Compound  Space group  Case  Functional  Remark  Result  experimental value
MnSnS4  P2/m  spins ferromagnetic  r2SCAN+rVV10  -  cell volume per atom 20.6 Å³ per atom  -
orthorhombic C1 Cr3 P1  Cmcm  AFM stacking of FM (100) layers  GGA-PBEsol  -  DOS near E$_F$ (about ±0.4 eV) 1.014 states/eV per atom; max. atomic spin moment m$_s$ 0.200 μB; E − E(FM start) 0.81 meV per Cr atom  -
trigonal Ag4 As1 Bi2 P1 Sr4  P3m1  -  PET-MAD-S 1.6 (machine-learned potential)  -  formation energy -0.77 eV/atom  -
monoclinic C$_5$H$_4$N$_2$O$_2$  P2$_1$/m  -  HSE06+D3(BJ)  -  computed E$_{gap}$ 4.41 eV  -
hexagonal tungsten sulfide WS$_2$  P-6m2  pressure: 1.5 GPa  HSE06+D3  -  volume strain ε$_V$ -3.455 %  -
monoclinic Fe2 N1 S3  Pm  -  r²SCAN  -  cell volume per atom 12.1 Å³ per atom  -
monoclinic Ca$_2$Mg$_3$Cu$_2$ intermetallic  C2/m  -  PET-OMat-S (machine-learned potential)  -  isotropic shear modulus μ (Hill approximation) 18.24 GPa; aggregate Young's modulus Y (VRH) 47.23 GPa; Poisson's ratio (Hill) 0.294; polycrystalline longitudinal sound velocity 4.649 km s⁻¹; transverse elastic wave velocity in the polycrystal 2.510 km s⁻¹; Debye temperature Θ$_D$ from the average sound velocity 293.5 K  -
tetragonal Al$_3$NbMo$_4$ intermetallic  P4/mmm  -1% (100) biaxial strain  PET-OMat-S (machine-learned potential)  -  cell volume per atom 15.7 Å³ per atom  -
monoclinic Mo$_5$Ru$_3$Ni$_2$ intermetallic  Cm  pressure: 2.5 GPa  HSE  -  cell volume per atom 13.7 Å³ per atom  -
Fe7Au9  I4/mmm  -  EAM (force field)  not the ground state; doubtful: it relaxed to a cell whose proportions differ from the given one's by over 8%  cell volume per atom 14.1 Å³ per atom  -
orthorhombic iron nickel boride FeNi$_2$B  Pnma  +1.5% (001) biaxial strain  GGA-PBEsol  -  DOS near E$_F$ (about ±0.4 eV) 0.791 states/eV per atom; spin polarisation near the Fermi level -48.74 %; max. atomic spin moment m$_s$ 2.314 μB; E$_{strained}$ − E$_{unstrained}$ 4.592 meV/atom; ⟨σ$_∥$⟩ (tension positive) 5.320 GPa  -
CaNiSi2  P63/mmc  +1% uniaxial strain along [0001]  r²SCAN  -  unit-cell edge length a 3.853 angstrom; c-axis length 10.80 angstrom; density 3.708 g/cm^3; average distance from each atom to its closest neighbor 2.494 angstrom; d$_{min}$(Si–first shell) 2.320 angstrom; distance from Si to its farthest first-shell neighbor 2.585 angstrom  -
trigonal Cd3 S1 Se2  P3m1  +1.2% strain applied along the [0001] axis  r²SCAN  -  computed E$_{gap}$ 1.08 eV  -
tetragonal Ca1 Co1 Mo1 O6 Sr1  P4/n  -  GAM  -  net spin moment 0.30 μB per atom  -
tetragonal barium bismuth selenide Ba$_6$Bi$_3$Se$_2$  I4/mmm  -  GGA-PBEsol  -  cell volume per atom 44.7 Å³ per atom  -
orthorhombic Sb2 Te3  Fdd2  -  PET-OMat-S (machine-learned potential)  doubtful: it relaxed to a cell whose proportions differ from the given one's by over 8%  bulk modulus B 16 GPa  Sb2 Te3 (R-3m): bulk modulus = 40 GPa (equation of state with B' = 4.0)